1. rhombohedral ordered Sn₀.₅Ge₀.₅Te (space group R-3m, rhombohedral), +3.6% biaxial strain in the (0001) plane, other dimensions held: DFT-PBE (remark: doubtful: the gap is so narrow that the bands may be crossed or inverted) calculated smallest valence-to-conduction band gap at the same k-point 0.286 eV
2. tetragonal TiGeO₄ (space group P-4m2, tetragonal), on the lattice of HfGeO4: DFT-PBEsol calculated smallest valence-to-conduction band gap at the same k-point 1.067 eV
3. HfTi3O8 (space group Cm), +2.4% biaxial strain in the (001) plane: GFN1-xTB (tight binding) calculated smallest valence-to-conduction band gap at the same k-point 1.949 eV
4. orthorhombic Pb₂TiSnO₆ (space group Pmm2, orthorhombic), +1% biaxial strain in the (001) plane: LAK calculated smallest valence-to-conduction band gap at the same k-point 2.673 eV
5. tetragonal ordered Hf₀.₇₅Zr₀.₂₅O₂ (space group P-42m, tetragonal), -3% uniaxial strain along [001]: HSE06@PBE calculated smallest valence-to-conduction band gap at the same k-point 6.167 eV
6. rhombohedral In₇P₅As₂ (space group R3m, rhombohedral), +0.5% biaxial strain in the (0001) plane: PBE+D3(BJ) (remark: doubtful: the gap is so narrow that the bands may be crossed or inverted) calculated smallest valence-to-conduction band gap at the same k-point 0.027 eV
7. monoclinic TiSiO₄ (space group P2₁, monoclinic), on the lattice of GeSiO4: PBE0 calculated smallest valence-to-conduction band gap at the same k-point 6.444 eV
8. cubic CsRbAgAsCl₆ (space group F-43m, cubic), on the lattice of CsRbAgSbCl6: DFT-PBEsol calculated smallest valence-to-conduction band gap at the same k-point 2.237 eV
9. rhombohedral Li₂HfMoO₆ (space group R3, rhombohedral), -1.5% uniaxial strain along [0001]: HSE06@PBE calculated smallest valence-to-conduction band gap at the same k-point 4.473 eV
10. monoclinic ordered Ge₀.₈₁₂₅Si₀.₁₈₇₅ (space group Cm, monoclinic): DFT-PBE (remark: doubtful: the gap is so narrow that the bands may be crossed or inverted) calculated smallest valence-to-conduction band gap at the same k-point 0.139 eV
11. orthorhombic ordered In₀.₅Al₀.₅P₀.₅As₀.₅ (space group Pmm2, orthorhombic): GW (G0W0@PBEsol) calculated smallest valence-to-conduction band gap at the same k-point 1.476 eV
12. TiSiC2 (space group R3m): DFT-PBE calculated smallest valence-to-conduction band gap at the same k-point 1.381 eV
13. orthorhombic SrBiO₂I (space group Cmcm, orthorhombic): DFT-HSE06 calculated smallest valence-to-conduction band gap at the same k-point 4.317 eV
14. tetragonal ordered Ga₀.₅Al₀.₅N (space group P4/mmm, tetragonal), -3% uniaxial strain along [001], other dimensions held: GW (G0W0@PBE) calculated smallest valence-to-conduction band gap at the same k-point 3.023 eV
15. In2Ga3AlN6 (space group Cm), -1.5% biaxial strain in the (100) plane: BLYP calculated smallest valence-to-conduction band gap at the same k-point 0.844 eV
16. monoclinic LiAsSe₂ (space group Cc, monoclinic): DFT-r2SCAN calculated smallest valence-to-conduction band gap at the same k-point 0.728 eV; vs measured: band gap = 1.11 eV (powder)